1. strontium zirconium tin oxide (Sr$_{3}$Zr$_{2}$SnO$_{9}$) in #123, at 3 GPa: HSE06@PBE computed minimum direct energy gap 5.172 eV
2. Na$_{2}$H$_{2}$OS in #6: GW (G₀W₀@PBE) computed band-gap energy 5.30 eV
3. NaLiMn2O4 in Imma: PBE+U magnetization M 1.00 μB per atom
4. SiSn in #221: LAK mean atomic volume 21.2 Å^3/atom
5. bismuth zirconium tungsten oxide (Bi$_{2}$ZrWO$_{8}$) in #5, (010) biaxial strain, ε = +2.4%: DFT (PBEsol) largest Zr–ligand distance in the first coordination shell 2.283 Å, lattice strain Δd/d$_{0}$ of the (010) planes -2.087 %
6. Hf5As5O2 in C2/m: r2SCAN meta-GGA DOS near E$_{F}$ (about ±0.4 eV) 0.372 states/eV per atom
7. vanadium molybdenum nitride (VMoN$_{2}$) in #164: r2SCAN meta-GGA DOS near E$_{F}$ (about ±0.2 eV) 0.476 states/eV per atom, average band velocity magnitude at E$_{F}$ 4.847 10⁵ m/s
8. gallium aluminum nitride (Ga$_{3}$AlN$_{4}$) in #156: DFT (PBEsol) harmonic mean of the directional hole effective masses 0.530 m₀
9. rock-salt lead monotelluride, -1.2% [001] uniaxial strain: GFN1-xTB (tight binding) mean atomic volume 29.8 Å^3/atom; vs experiment: unstrained PbTe (Fm-3m): volume = 33.90 Å³/atom (diffraction)
10. tantalum niobium oxide (TaNbO$_{5}$) in #10, at 20 GPa: HSE06@PBE computed band-gap energy 4.23 eV
11. niobium tantalum carbide (NbTaC$_{2}$) in #123: PET-MAD-S 1.6 (machine-learned potential) mean atomic volume 11.2 Å^3/atom
12. PdIrSi in Amm2, on the lattice of PdNiSi: DFT (PBEsol) mean NN distance 2.373 Å, mean first-shell distance at the Ir site 2.587 Å
13. Ge$_{3}$N$_{4}$ (trigermanium tetranitride) in #220: HSE06@PBE computed minimum direct energy gap 3.210 eV
14. InGaPAs in P3m1: DFT (PBEsol) (remark: without LO-TO splitting) highest-frequency Γ mode without LO–TO splitting 317 cm-1
15. Hf6CoBi2 in P-62m, +3% biaxial strain in the (0001) plane: DFT (PBEsol) computed band-gap energy 0.00 eV
16. barium strontium titanium oxide (Ba$_{2}$SrTi$_{3}$O$_{9}$) in #65: DFT (PBEsol) computed band-gap energy 1.82 eV
17. GeSi$_{3}$C$_{3}$Sn in #8, +1% [100] uniaxial strain: DFT (PBEsol) unit cell dimension a 6.855 Å, unit-cell parameter b 6.880 Å, lattice constant c 5.759 Å, ρ 4.650 g/cm³, mean NN distance 2.000 Å, shortest Si–X distance (X in the first shell) 1.914 Å
18. BN (boron nitride) in #187: DFT-LDA average electron effective mass 0.81 m₀
19. Cs2MoNaF6 in Fm-3m, +2.4% biaxial strain in the (111) plane: HSE06@PBE computed band-gap energy 4.09 eV
20. cadmium lead selenide (Cd$_{3}$PbSe$_{4}$) in #38: AM05 mean atomic volume 31.4 Å^3/atom
21. BO2N, sheet: PBE0@PBE (remark: doubtful) VBM depth below vacuum 9.07 eV
22. sodium manganese nickel fluoride (Na$_{2}$MnNiF$_{6}$) in #148: PBE+U magnetization M 0.30 μB per atom
23. gallium aluminum phosphide (GaAlP$_{2}$) in #156, -2% [11$\bar{2}$0] uniaxial strain: PET-OMat-S+D3(BJ) (machine-learned potential) mean atomic volume 20.0 Å^3/atom
24. TaGeSi in I4mm, -0.75% biaxial strain in the (001) plane: DFT (PBEsol) DOS near E$_{F}$ (about ±0.2 eV) 0.280 states/eV per atom, average band velocity magnitude at E$_{F}$ 7.547 10⁵ m/s
25. HgZnSiS$_{4}$ in #82, cell parameters taken from HgZnSiSe$_{4}$: MS2 computed minimum direct energy gap 1.852 eV
26. MoCSi in #107, (001) biaxial strain, ε = -1.6%: DFT (PBEsol) unit cell dimension a 2.830 Å, lattice constant c 8.347 Å, ρ 6.758 g/cm³, mean NN distance 2.259 Å, shortest C–X distance (X in the first shell) 2.167 Å, largest C–ligand distance in the first coordination shell 2.167 Å
27. L12 LiAl$_{3}$: DFT (PBEsol) mean atomic volume 16.0 Å^3/atom
28. indium gallium nitride (InGa$_{2}$N$_{3}$) in #156, -2.4% [1$\bar{1}$00] uniaxial strain: DFT (PBEsol) harmonic mean of the directional hole effective masses 0.193 m₀, strain energy 4.997 meV/atom, uniaxial stress (+ tensile, − compressive) -5.043 GPa
29. GeScSb3S7 in P3m1: rVV10 mean atomic volume 23.7 Å^3/atom
30. rhombohedral Sb in R-3m: PET-OMat-S (machine-learned potential) G$_{H}$ 19.62 GPa, Young's modulus (Voigt–Reuss–Hill average) 50.34 GPa, second-order elastic constant C$_{11}$ 79.65 GPa, second-order elastic constant C$_{12}$ 29.93 GPa, second-order elastic constant C$_{13}$ 26.86 GPa, second-order elastic constant C$_{33}$ 41.53 GPa; vs experiment: shear modulus = 20 GPa (trigonal), Young's modulus = 77.47 GPa, C11 = 101 GPa (trigonal, single crystal, 298 K), C12 = 30.9 GPa (single crystal, 298 K), C13 = 26.1 GPa (trigonal, single crystal, 298 K, adiabatic), C33 = 44.9 GPa (α-As type)
31. barium manganese antimonide (BaMnSb$_{2}$) in #139, -0.75% [110] uniaxial strain: DFT (PBE) magnetization M 0.00 μB per atom
32. zirconium titanium nitride (ZrTiN$_{2}$) in #166: DFT (PBEsol) unit cell dimension a 3.106 Å, lattice constant c 15.15 Å, ρ 6.575 g/cm³, mean NN distance 2.169 Å, shortest Zr–X distance (X in the first shell) 2.245 Å, largest Zr–ligand distance in the first coordination shell 2.245 Å